DFT results

Formula, Space group, Case, measured, Method, Remark, Result
Ag8CsY, C2/m, -, -, r²SCAN, -, mean density of states in a window of roughly ±0.2 eV centred on E_F 0.343 states/eV per atom
AsAuClTl, P3m1, under 1 GPa pressure, -, optB88-vdW, -, mean density of states in a window of roughly ±0.2 eV centred on E_F 0.600 states/eV per atom
BN, P-6m2, -, -, GGA-PBE, -, mean density of states in a window of roughly ±0.2 eV centred on E_F 0.212 states/eV per atom; mean magnitude of the group velocity on the Fermi surface 8.805 10⁵ m/s
BiF3, Fm-3m, -, "a = 5.853 Å (cubic), density = 8.3 g/cm³ (cubic, 298 K)", GGA-PBE, -, unit cell dimension a 5.783 Å; mass density 9.135 g/cm^3; mean nearest-neighbour (NN) spacing 2.504 Å
TaNbC2, P-6m2, -, -, GGA-PBE, -, lowest zone-centre optic mode frequency (negative when imaginary) 108.5 1/cm
AlGaO3, R3c, -3% [0001] uniaxial strain, -, SevenNet-l3i5 (machine-learned potential), without LO-TO splitting, maximum zone-center phonon frequency (no LO-TO splitting) 702 1/cm
Pt3Sn2Zn3, P-6m2, -, -, PET-OMat-S (machine-learned potential), without LO-TO splitting, maximum zone-center phonon frequency (no LO-TO splitting) 197 1/cm
MoO4Ta, -, "nanosheet, biaxial in-plane strain ε = +0.75%", -, LDA+U, -, E_vac − E_F 7.7 eV
Ir2NiPtSi4, Pm, -, -, MACE-MPA-0 (machine-learned potential), -, V/N 14 Å^3/atom
HfO4W, P21, +1.2% [100] uniaxial strain, -, r²SCAN, -, maximum distance from W to its first-shell neighbors 2.156 Å; average transverse strain -0.339 %
ordered Si2.5Ge0.5N4, Pm, +3% isotropic strain within the (001) plane, -, GGA-PBE, -, V/N 11 Å^3/atom
O4Ru, C2/c, +1.5% isotropic strain within the (100) plane, -, HSEsol, -, computed energy gap 3.5 eV
Hf5C2N3, R-3m, -4.5% biaxial strain in the (0001) plane, -, GGA-PBE, -, unit cell dimension a 3.097 Å; c 40.88 Å; mass density 14.07 g/cm^3; mean nearest-neighbour (NN) spacing 2.234 Å; minimum distance from N to its nearest neighbors 2.226 Å; maximum distance from N to its first-shell neighbors 2.280 Å
Ge2Bi3SbTe8, -, "sheet, +3% biaxial strain in its plane", -, HSE06@PBE, -, computed direct band gap 1.291 eV
beta-CrO4P, Cmcm, -, -, GGA-PBE, not the ground state, magnetic moment 0.5 Bohr magnetons per atom
TaTe4, P4/mcc, -, "band gap = 0 eV (metallic, no gap)", optB88-vdW, -, computed energy gap 0.0 eV
MoO2, Fm-3m, -, -, GGA-PBEsol, doubtful: it includes the strain energy of another functional's geometry, energy difference ΔE vs. the rutile-type polymorph 60.88 meV atom⁻¹
ordered Sn0.5Ge0.5O2, Cmmm, +1.2% [010] uniaxial strain, -, rigid-ion Morse (force field), -, V/N 11 Å^3/atom
Sn5S3Te2, I4/mmm, -, -, SevenNet-0 (machine-learned potential), -, E_form -0.3 eV/atom
ordered NaBr0.75Cl0.25, Pm-3m, -, -, GGA-PBE, -, average electron effective mass 0.34 m_e
cubic HfO3Sn, -, under 12 GPa pressure, -, PBE0@PBE, -, computed direct band gap 3.312 eV
ordered Si0.125Ge0.875, P-43m, -1% isotropic strain within the (110) plane, -, Tersoff (force field), -, ΔE vs. the undeformed cell 2.576 meV atom⁻¹; average of the two in-plane principal stresses (tension taken as positive) -1.883 GPa
Al2NiTa, I4/mmm, under 4.5 GPa pressure, -, LDA (VWN), -, mean density of states in a window of roughly ±0.2 eV centred on E_F 0.772 states/eV per atom; mean magnitude of the group velocity on the Fermi surface 2.787 10⁵ m/s
CMo3N3Ti, P3m1, -0.8% isotropic strain within the (0001) plane, -, GGA-PBEsol, -, computed energy gap 0.0 eV